Calculated properties

At the HSE06 hybrid DFT level, Sb₃O₄Cl in P2/c shows a calculated least direct gap of 4.03 eV. According to DFT (PBEsol), zircon ScVO₄ has a calculated band gap of 2.61 eV. Measurements on ScVO4 (I41/amd) find an optical gap of 3.49 eV (77 K, lowest band of the luminescence excitation spectrum).